First-principles data

crystal  space group  system  theory  calculated bandgap energy [eV]  measured
In4AsSb3  C2/m  -  HSE  0.00  -
celestine (strontium sulfate)  -  (001) facet, 3.4 Å film  HSE  6.02  -
tetragonal Ta3Co2Cu  P4/mmm, no. 123  -  AM05  0.00  -
monoclinic PtPdNi2Si2Ge2  Pm, no. 6  -  r²SCAN  0.00  -
orthorhombic strontium orthostannate (110) surface  Cmce, no. 64  7.8 Å film  HSE  3.94  bulk Sr2SnO4 (Cmce): optical gap 4.6 eV (roughly, at an unstated temperature, by optical absorption)
monoclinic In5NP2As2 (010) surface  Cm, no. 8  8.2 Å film  HISS  1.81  -
rhombohedral Sc2Au4ZnGa (10-10) surface  R-3m, no. 166  4.0 Å film  r2SCAN+SOC  0.00  -
monoclinic americium(II) iodide (001) surface  P21/c, no. 14  7.6 Å film  HSE  1.67  -
hexagonal Ca3Cu3As2Sb  P-62m, no. 189  -  HSE  0.32  -
orthorhombic cobalt phosphosulfide (100) surface  Pmn21, no. 31  13.4 Å film  HISS  0.85  bulk CoPS (pyrite-type derivative, tetragonal): band gap 0.4 eV (298 K)
trigonal ordered Cd0.5Hg0.5Te  P3m1, no. 156  -  HLE17  0.35  -
cubic potassium cadmium fluoride  Pm-3m, no. 221  -  HSE06@PBE  4.97  -
hexagonal MgYRh (10-10) surface  P-62m, no. 189  6.3 Å film  HSE  0.00  -
rhombohedral Rb2CdSnCl6 (10-10) surface  R-3, no. 148  6.6 Å film  HSE  3.57  -
WMoGe4  -  (110) film, about 9 Å thick  HSE12  0.00  -
tetragonal Ti2NbMo5  I4/mmm, no. 139  -  LDA  0.00  -